Formula, Symmetry, Theory, Remark, Result, observed
tetragonal Ti2VO6 (titanium vanadium oxide), P4_2/mnm, r2SCAN+U, -, largest atomic magnetic moment 0.81 Bohr magnetons; saturation magnetic polarisation Js 0.00 T; ferromagnetic stabilization energy relative to the lowest competing magnetic order -2 meV per magnetic atom, -
orthorhombic LaCrSe3 (lanthanum chromium selenide), Pnma, r2SCAN meta-GGA, -, largest atomic magnetic moment 2.94 Bohr magnetons; saturation magnetic polarisation Js 0.00 T; ferromagnetic stabilization energy relative to the lowest competing magnetic order -2 meV per magnetic atom, -
monoclinic AgClF, P2_1/c, HSE06 hybrid DFT, -, largest atomic magnetic moment 0.49 Bohr magnetons; saturation magnetic polarisation Js 0.00 T, -
hexagonal Sc10Tl3Sb3 (scandium thallium antimonide), P-62m, r2SCAN meta-GGA, the magnetic order is undecided, largest atomic magnetic moment 0.17 Bohr magnetons; saturation magnetic polarisation Js 0.04 T; absolute spin polarisation at the Fermi level 7 %; ferromagnetic stabilization energy relative to the lowest competing magnetic order 2 meV per magnetic atom, -
NiO, Fm-3m, HSE06 hybrid DFT, -, largest atomic magnetic moment 1.68 Bohr magnetons; saturation magnetic polarisation Js 0.00 T; ferromagnetic stabilization energy relative to the lowest competing magnetic order -107 meV per magnetic atom, "ordered moment 2 μB (rock salt, for Ni)"
trigonal Ti4In2CO, P-3m1, r2SCAN meta-GGA, the magnetic order is undecided, largest atomic magnetic moment 0.31 Bohr magnetons; saturation magnetic polarisation Js 0.00 T; absolute spin polarisation at the Fermi level 0.00 %; ferromagnetic stabilization energy relative to the lowest competing magnetic order -3 meV per magnetic atom, -
monoclinic CaV3O8 (calcium vanadium oxide), C2/m, r2SCAN+U, the magnetic order is undecided, largest atomic magnetic moment 0.78 Bohr magnetons; saturation magnetic polarisation Js 0.07 T; ferromagnetic stabilization energy relative to the lowest competing magnetic order 0.0 meV per magnetic atom, -
orthorhombic SrCuO2, -, r2SCAN meta-GGA, -, largest atomic magnetic moment 0.50 Bohr magnetons; saturation magnetic polarisation Js 0.00 T; ferromagnetic stabilization energy relative to the lowest competing magnetic order -87 meV per magnetic atom, -
orthorhombic CuCrHfSe4 (copper chromium hafnium selenide), Imma, r2SCAN meta-GGA, -, largest atomic magnetic moment 2.95 Bohr magnetons; saturation magnetic polarisation Js 0.00 T; ferromagnetic stabilization energy relative to the lowest competing magnetic order -10 meV per magnetic atom, -
tetragonal ZrHg intermetallic, P4/mmm, r2SCAN meta-GGA, the magnetic order is undecided, largest atomic magnetic moment 0.50 Bohr magnetons; saturation magnetic polarisation Js 0.00 T; absolute spin polarisation at the Fermi level 0.00 %; ferromagnetic stabilization energy relative to the lowest competing magnetic order -2 meV per magnetic atom, -
orthorhombic RuIrO4 (ruthenium iridium oxide), Cmmm, r2SCAN meta-GGA, -, largest atomic magnetic moment 0.50 Bohr magnetons; saturation magnetic polarisation Js 0.00 T; absolute spin polarisation at the Fermi level 0.00 %; ferromagnetic stabilization energy relative to the lowest competing magnetic order -16 meV per magnetic atom, -
trigonal BiNiIO6, P-31c, r2SCAN meta-GGA, -, largest atomic magnetic moment 1.64 Bohr magnetons; saturation magnetic polarisation Js 0.00 T; ferromagnetic stabilization energy relative to the lowest competing magnetic order -4 meV per magnetic atom, -
orthorhombic MnFe3O5 (manganese iron oxide), Cmcm, r2SCAN+U, the magnetic order is undecided, largest atomic magnetic moment 4.15 Bohr magnetons; saturation magnetic polarisation Js 0.00 T; ferromagnetic stabilization energy relative to the lowest competing magnetic order -111 meV per magnetic atom, -
tetragonal La2Sc2Si2O, I4/mmm, r2SCAN meta-GGA, -, largest atomic magnetic moment 0.18 Bohr magnetons; saturation magnetic polarisation Js 0.13 T; absolute spin polarisation at the Fermi level 38 %, -
Ga4Cr2O9, P-3c1, r2SCAN+U, -, largest atomic magnetic moment 2.42 Bohr magnetons; saturation magnetic polarisation Js 0.00 T; ferromagnetic stabilization energy relative to the lowest competing magnetic order -19.8 meV per magnetic atom, -
tetragonal FeCo5Ga2 intermetallic, P4/mmm, r2SCAN+rVV10, -, largest atomic magnetic moment 3.04 Bohr magnetons; saturation magnetic polarisation Js 1.38 T; absolute spin polarisation at the Fermi level 5 %; ferromagnetic stabilization energy relative to the lowest competing magnetic order 96 meV per magnetic atom, -
Er2Mn2Si2C, C2/m, r2SCAN meta-GGA, 4f moments left out, largest atomic magnetic moment 2.33 Bohr magnetons; saturation magnetic polarisation Js 0.00 T; absolute spin polarisation at the Fermi level 0.00 %; ferromagnetic stabilization energy relative to the lowest competing magnetic order -103 meV per magnetic atom, -
monoclinic Mg4W2O9 (magnesium tungsten oxide), C2/c, r2SCAN+U, the magnetic order is undecided, largest atomic magnetic moment 0.39 Bohr magnetons; saturation magnetic polarisation Js 0.15 T; ferromagnetic stabilization energy relative to the lowest competing magnetic order 0.0 meV per magnetic atom, -
rhombohedral UHf4N5 (uranium hafnium nitride), R-3m, r2SCAN meta-GGA, the magnetic order is undecided, largest atomic magnetic moment 1.60 Bohr magnetons; saturation magnetic polarisation Js 0.00 T; absolute spin polarisation at the Fermi level 0.00 %; ferromagnetic stabilization energy relative to the lowest competing magnetic order -4 meV per magnetic atom, -
hexagonal Gd2PdP2 (gadolinium palladium phosphide), P6_3/mmc, r2SCAN meta-GGA, the magnetic order is undecided, largest atomic magnetic moment 7.03 Bohr magnetons; saturation magnetic polarisation Js 1.57 T; absolute spin polarisation at the Fermi level 54 %; ferromagnetic stabilization energy relative to the lowest competing magnetic order 2 meV per magnetic atom, -
tetragonal Cu2SeCl, I-42d, HSE06 hybrid DFT, -, largest atomic magnetic moment 0.27 Bohr magnetons; saturation magnetic polarisation Js 0.14 T, -
orthorhombic MnVO4 (manganese vanadium oxide), Pnma, r2SCAN+U, -, largest atomic magnetic moment 3.30 Bohr magnetons; saturation magnetic polarisation Js 0.00 T; ferromagnetic stabilization energy relative to the lowest competing magnetic order -4 meV per magnetic atom, -
Y7Ru2Te2, Imm2, HSE06 hybrid DFT, the magnetic order is undecided, largest atomic magnetic moment 0.28 Bohr magnetons; saturation magnetic polarisation Js 0.06 T; ferromagnetic stabilization energy relative to the lowest competing magnetic order 4 meV per magnetic atom, -
schafarzikite-type MnSb2O4, -, r2SCAN+U, -, largest atomic magnetic moment 4.21 Bohr magnetons; saturation magnetic polarisation Js 0.00 T; ferromagnetic stabilization energy relative to the lowest competing magnetic order -26 meV per magnetic atom, "ordered moment 4.32 μB (for Mn, 5 K, neutron powder diffraction)"
HfMnGe, Pnma, r2SCAN meta-GGA, -, largest atomic magnetic moment 3.31 Bohr magnetons; saturation magnetic polarisation Js 0.00 T; absolute spin polarisation at the Fermi level 0.00 %; ferromagnetic stabilization energy relative to the lowest competing magnetic order -34 meV per magnetic atom, -
monoclinic LaMo5O8 (lanthanum molybdenum oxide), P2_1/c, DFT (PBEsol), the magnetic order is undecided, largest atomic magnetic moment 0.20 Bohr magnetons; saturation magnetic polarisation Js 0.00 T; absolute spin polarisation at the Fermi level 0.00 %; ferromagnetic stabilization energy relative to the lowest competing magnetic order -2 meV per magnetic atom, -
Fe7Ir, Im-3m, r2SCAN meta-GGA, -, largest atomic magnetic moment 2.92 Bohr magnetons; saturation magnetic polarisation Js 2.38 T; ferromagnetic stabilization energy relative to the lowest competing magnetic order 158 meV per magnetic atom, -
hexagonal Na2MgTl intermetallic, P6_3/mmc, r2SCAN meta-GGA, -, largest atomic magnetic moment 0.07 Bohr magnetons; saturation magnetic polarisation Js 0.04 T; absolute spin polarisation at the Fermi level 19 %, -
tetragonal Tm2Hg intermetallic, I4/mmm, r2SCAN+rVV10, 4f moments left out, largest atomic magnetic moment 0.27 Bohr magnetons; saturation magnetic polarisation Js 0.18 T; absolute spin polarisation at the Fermi level 3 %; ferromagnetic stabilization energy relative to the lowest competing magnetic order 5 meV per magnetic atom, -
cubic ZnMn2Se4 (zinc manganese selenide), Fd-3m, r2SCAN meta-GGA, -, largest atomic magnetic moment 3.97 Bohr magnetons; saturation magnetic polarisation Js 0.62 T; absolute spin polarisation at the Fermi level 100 %; ferromagnetic stabilization energy relative to the lowest competing magnetic order 65 meV per magnetic atom, -
PbNiF6, R-3, r2SCAN+U, -, largest atomic magnetic moment 1.75 Bohr magnetons; saturation magnetic polarisation Js 0.00 T; ferromagnetic stabilization energy relative to the lowest competing magnetic order -3 meV per magnetic atom, -
tetragonal FeCo3Al2 intermetallic, P4/mmm, r2SCAN meta-GGA, -, largest atomic magnetic moment 3.03 Bohr magnetons; saturation magnetic polarisation Js 0.89 T; absolute spin polarisation at the Fermi level 40 %; ferromagnetic stabilization energy relative to the lowest competing magnetic order 21 meV per magnetic atom, -